Computed values

In the lab, BaTe (Fm-3m) shows a volume of 42.62 Å³/atom (diffraction). MACE-MPA-0 (machine-learned potential) gives rock-salt BaTe (Fm-3m) a mean atomic volume of 44 Å³ per atom.